Q: What does PET-MAD-S 1.6 (machine-learned potential) give for TiWO₄ [I-4m2] (-1.5% biaxial strain in the (001) plane)?
A: The elastic strain energy is 10.34 meV/atom and the half-trace of the in-plane stress tensor (compression negative) is -10.33 GPa.

Q: What does MACE-MPA-0 (machine-learned potential) give for LaRu₃Si₂ [P6/mmm] (-1.5% uniaxial strain along [0001])?
A: The elastic strain energy is 1.308 meV/atom and the stress along the uniaxial loading direction (positive for tension) is -1.677 GPa.

Task: estimate the DFT-r2SCAN result for Ag4FeF7 [F-43m].
Answer: maximum site-projected spin moment 4.240 μ_B

Q: What does DFT-PBEsol give for Cu₄O₂SeS [P2] (-0.75% biaxial strain in the (001) plane)?
A: The N(E) within ~0.2 eV of EF is 0.428 states/eV per atom and the elastic strain energy is 0.767 meV/atom.

Task: estimate the DFT-PBEsol result for Ti₂CN [Pmmn] (-0.8% uniaxial strain along [010]).
Answer: computed energy gap 0.0 eV

Task: estimate the vdW-DF-cx result for LiCdBi [F-43m] (on the lattice of LiMgBi) (remark: doubtful: the differences between the cells may be largely numerical noise or rounding).
Answer: VRH shear modulus G 14.00 GPa, VRH Young's modulus 37.42 GPa, elastic constant C11 50.42 GPa, elastic constant C12 31.91 GPa and elastic constant C44 18.48 GPa

Task: estimate the r2SCAN+rVV10 result for Mg₂LiSc₃In₂ [P-4m2].
Answer: DOS at the Fermi level 0.701 states/eV per atom

Task: estimate the MACE-MPA-0 (machine-learned potential) result for Zr₃Ag [Pm-3m] (-1% biaxial strain in the (001) plane).
Answer: elastic strain energy 0.702 meV/atom and half-trace of the in-plane stress tensor (compression negative) -0.548 GPa

Q: What does DFT-r2SCAN give for Cd3S2Se [R3]?
A: The computed Eg^dir is 1.366 eV.

Task: estimate the PET-OMat-S (machine-learned potential) result for CsHgSbSe₃ [Cmc2₁] (+1% biaxial strain in the (100) plane).
Answer: elastic strain energy 0.539 meV/atom and half-trace of the in-plane stress tensor (compression negative) 0.253 GPa

Task: estimate the DFT-r2SCAN result for pyrochlore Pb₂Nb₂O₇ (-2.4% biaxial strain in the (001) plane).
Answer: computed energy gap 1.1 eV

Q: What does r2SCAN+D3(BJ) give for a freestanding sheet of Sb₂SSeTe (+3% biaxial strain in its plane) (remark: doubtful)?
A: The CBM depth below vacuum is 4.4 eV.

Q: What does DFT-PBEsol give for GaAlB₂N₄ [Cm] (-3% uniaxial strain along [001])?
A: The elastic strain energy is 11.53 meV/atom and the stress along the uniaxial loading direction (positive for tension) is -14.63 GPa.

Q: What does PBE+D3(BJ) give for MoWSe₄ [P-6m2]?
A: The computed energy gap is 0.9 eV.
Measurements on Mo0.5W0.5Se2 (monolayer, P63/mmc) find an optical gap of 1.57 eV (monolayer, 300 K, photoluminescence).

Task: estimate the SCAN result for cubic Laves phase YAl₂ (remark: doubtful: it includes the strain energy of another functional's geometry).
Answer: formation energy from the elements -0.6 eV atom⁻¹
As measured, YAl2 (Fd-3m) has a formation enthalpy of -160 kJ/mol (give or take 0.026, at 298 K, by high-temperature Calvet calorimetry).

Task: estimate the SevenNet-l3i5+D3(BJ) (machine-learned potential) result for HgZnSe₂ [R3m].
Answer: formation energy from the elements -0.4 eV atom⁻¹